[GGA-PBE] A15 Mo3Os in Pm-3n: computed E_gap = 0.00 eV [observed: band gap 0 eV (A15, a metal, no gap)]
[r²SCAN] C4NbTaTi2 in P4/mmm: computed E_gap = 0.00 eV
[PBE0] C2SiZr in P3m1, -4.5% biaxial strain parallel to (0001), zero out-of-plane strain: computed E_gap = 1.47 eV
[GGA-PBEsol] IK in Fm-3m: computed E_gap = 3.86 eV [observed: band gap 6.0 eV (rocksalt)]
[GW (G0W0@PBE)] rock-salt BaO in Fm-3m: computed E_gap = 3.12 eV [observed: band gap 4.2 eV (single crystal)]
[GW (G0W0@PBE)] zincblende BP in F-43m, under 3 GPa: computed E_gap = 1.94 eV [observed: BP (zincblende, F-43m) at ambient pressure: band gap 2.1 eV (300 K)]
[PW91] LiF in Fm-3m, at 4.5 GPa: computed E_gap = 9.68 eV [observed: LiF (Fm-3m) at ambient pressure: band gap 13.6 eV (direct)]
[r²SCAN] AlInN2 in P3m1: computed E_gap = 1.37 eV [observed: Al0.5In0.5N (alloy, wurtzite, P63mc): optical gap 2.56 eV (film, sputtered on sapphire, degenerate n-type 10^20-10^21 cm-3, Burstein-Moss shifted)]
[PBE+D3(BJ)] AlN2P in P-4m2: computed E_gap = 0.00 eV
[WC] NiRhTi2 in P4/mmm: computed E_gap = 0.00 eV
[HSE06@PBE] In2AlN3 in P-3m1, +4.5% shear strain between [0001] and [11-20]: computed E_gap = 2.12 eV
[GGA-PBE] B6Y in Pm-3m, under 7.5 GPa: computed E_gap = 0.00 eV
[GGA-PBEsol] Hg2SSe in P3m1: computed E_gap = 0.00 eV
[GW (G0W0@PBE)] B3N2As in I-4m2: computed E_gap = 1.61 eV
[r2SCAN+SOC] GePb in F-43m: computed E_gap = 0.00 eV
[GGA-PBEsol] AlBaSi in P-6m2: computed E_gap = 0.00 eV
[HSE06@PBE] MgZnO2 in P4/mmm, +1.5% shear strain between [001] and [100]: computed E_gap = 3.49 eV [observed: Mg0.5Zn0.5O (alloy): band gap 4.5 eV (film, metastable solid solution)]
[r²SCAN] Hg2STe in P-4m2: computed E_gap = 0.00 eV
[PBE0@PBE] Ga2AlSb3 in Imm2: computed E_gap = 1.70 eV
[PW91] ClCs in F-43m: computed E_gap = 4.46 eV [observed: ClCs (ClCs type, Pm-3m): band gap 8.3 eV (mostly low-temperature values)]
[GLLB-SC] zincblende GeSi in F-43m, -1% equibiaxial strain in (001): computed E_gap = 0.77 eV [observed: Si0.5Ge0.5 (alloy, amorphous): optical gap 1.43 eV (film, hydrogenated a-Si,Ge:H, about 50 at.% Ge, magnetron sputtered, Tauc plot)]
[HSE] CdTe, +2.4% strain along the [110] axis, no transverse cell relaxation: computed E_gap = 1.44 eV [observed: unstrained CdTe (F-43m): band gap 1.44 eV (298 K)]
[DFT-LDA] Al3NiPtRh in P4mm: computed E_gap = 0.00 eV
[GW (G0W0@LDA)] brucite MgH2O2 in P-3m1, +3% biaxial strain in the (0001) plane, other dimensions held: computed E_gap = 7.24 eV
[LDA (VWN)] marcasite-type FeSe2 in Pnnm, under uniaxial strain of +2% in the [001] direction: computed E_gap = 0.36 eV [observed: unstrained FeSe2 (orthorhombic, Pnnm): band gap 1.0 eV]
[r²SCAN] NaNCO in R3m: computed E_gap = 5.00 eV
[HSE] Ni3Pb2Se2 shandite: computed E_gap = 0.00 eV
[GGA-PBEsol] cuprite Cu2O, +1% biaxial strain parallel to (001), zero out-of-plane strain: computed E_gap = 0.49 eV [observed: unstrained Cu2O (Pn-3m): band gap 2.17 eV (0 K)]
[HSE06@PBE] Cl3CsRb2 in P-3m1: computed E_gap = 6.49 eV
[GGA-PBEsol] merenskyite (PdTe2), under 3 GPa: computed E_gap = 0.00 eV [observed: PdTe2 (C6, P-3m1) at ambient pressure: band gap 0 eV (a metal, no gap)]
[PBE0] Nowotny–Juza LiNZn: computed E_gap = 2.64 eV [observed: band gap 1.98 eV (photoacoustic spectroscopy)]
[GGA-PBEsol] AuCu I, +1.5% biaxial strain parallel to (001), zero out-of-plane strain: computed E_gap = 0.00 eV